Calculated properties

| Crystal | Space group | Case | Theory | Remark | Result | observed |
|---|---|---|---|---|---|---|
| Mn2PtGe | P4/mmm | In substituting for Ge, 1 in 8 | DFT-r2SCAN | - | ΔE_sub 0.00 eV | - |
| tetragonal AgPt3La2Ge4 | P-4m2, no. 115 | neutral Pt vacancy (4-fold site), vs. pure elements, 30 atoms/cell | MACE-MPA-0 (machine-learned potential) | - | E_form 1.87 eV | - |
| L12 Fe3Ge | - | - | MACE-MPA-0 (machine-learned potential) | - | average volume per atom 12.2 A^3/atom | Fe3Ge (P63/mmc): volume 12.21 Å³/atom (diffraction) |
| SrMnNiAs2 | I-4m2 | Co substituting for Mn, 1 in 5 | DFT-r2SCAN | - | DOS within ~0.4 eV of E_F 0.537 states/eV per atom; spin polarisation near the Fermi level 18.59 %; total spin moment per cell 16.86 μB; max. atomic spin moment m_s 3.752 μB | - |
| hexagonal PdHfAs | P-62m, no. 189 | (10-10) facet, 5.7 Å thick film | DFT-PBEsol | - | surface formation energy 1.78 J/m2 | - |
| HgGaTeI | - | sheet | HISS | - | calculated largest energy gap near the Fermi level 2.708 eV; calculated energy gap between occupied and unoccupied states 2.708 eV | - |
| trigonal Sc2C | P-3m1, no. 164 | Ge at the C position, 25% Ge substitution | DFT (LDA) | - | DOS within ~0.4 eV of E_F 0.974 states/eV per atom | - |
| tetragonal Al2VTi | P4/mmm, no. 123 | Sc at the Ti position, 1 out of 9 | DFT-r2SCAN | - | cell parameter a 2.742 Å; lattice parameter c 8.075 Å; ⟨d_NN⟩ (dopant site, 12-fold coordination) 2.859 Å; volume change per atom 1.015 % | - |
| monoclinic Ni4Co5Ru | Pm, no. 6 | Mn at the Co position (site 3 of 5), 20% Mn substitution | DFT-r2SCAN | - | cell parameter a 4.326 Å; b lattice parameter 4.104 Å; lattice parameter c 6.712 Å; ⟨d_NN⟩ (dopant site, 12-fold coordination) 2.536 Å; volume change per atom 2.424 % | - |
| tetragonal CuPt2Ti | P4/mmm, no. 123 | (110) facet, 9.1 Å thick film | DFT-HSE06 | - | E_vac − E_F 4.78 eV | - |
| trigonal PtMnBaO6 | P312, no. 149 | (11-20) facet, 5.1 Å thick film | DFT-r2SCAN | - | surface formation energy 0.85 J/m2 | - |
| scheelite-type MoCaO4 | I41/a, no. 88 | Al at the Mo position, 25% Al substitution | HISS | doubtful | calculated largest energy gap near the Fermi level 2.050 eV | undoped MoCaO4 (tetragonal scheelite, I41/a): band gap 3.79 eV (powder, UV-vis diffuse reflectance) |
| rhombohedral GeSi7C2 | R3m, no. 160 | neutral C self-interstitial, supercell of 30 atoms | DFT-r2SCAN | - | DOS within ~0.4 eV of E_F 0.104 states/eV per atom | - |
| tetragonal Sn4FeMn | I422, no. 97 | Re at the Mn position, 1 out of 4 | DFT-r2SCAN | - | ΔE_sub 0.34 eV | - |
| rhombohedral In2S3 | R-3c, no. 167 | Sb at the S position, 1 out of 24 | r2SCAN+D4 | - | total spin moment per cell 1 μB; max. atomic spin moment m_s 0.317 μB | - |
| orthorhombic Si8C7Ge | Pmm2, no. 25 | - | rVV10 | - | DOS within ~0.4 eV of E_F 0.067 states/eV per atom | - |
| orthorhombic Sc4N2Te3 | Pnma, no. 62 | Bi at the Te position (4-fold site), 1 out of 12 | DFT-HSE06 | - | calculated largest energy gap near the Fermi level 0.944 eV; calculated energy gap between occupied and unoccupied states 0.000 eV | - |
| Li2BaGeO4 | I-42m | - | r2SCAN+D3(BJ)-ATM | - | calculated VBM–CBM gap 4.63 eV | - |
| monoclinic Ni2Co3Fe5 | C2/m, no. 12 | - | SCAN+rVV10 | - | net magnetic moment μ 2.18 μ_B/atom | - |
| monoclinic In3Pd2Sr2 | C2/m, no. 12 | Cd at the In position (4-fold site), 1 out of 12 | DFT-HSE06 | - | DOS within ~0.4 eV of E_F 0.423 states/eV per atom | - |
| monoclinic MoW2Ge3Si3 | Cm, no. 8 | neutral Ge vacancy (next to 2 Ge, 2 Mo, 3 Si and 3 W), vs. pure elements, 27 atoms/cell | DFT (LDA) | doubtful: it includes the strain energy of another functional's geometry | E_form 2.21 eV | - |
| tetragonal Bi2SmO4Br | P4/mmm, no. 123 | neutral Sm vacancy, supercell of 32 atoms | DFT-HSE06 | - | total spin moment per cell 12.04 μB; max. atomic spin moment m_s 4.852 μB | - |
| Ga3N2P | C2 | (100) surface, 5.1 Å film | PET-MAD-S 1.6 (machine-learned potential) | - | surface formation energy 1.07 J/m2 | - |
| hexagonal HfB2 | - | Nb at the Hf position, 1 out of 8 | TM | - | ΔE_sub 0.86 eV | - |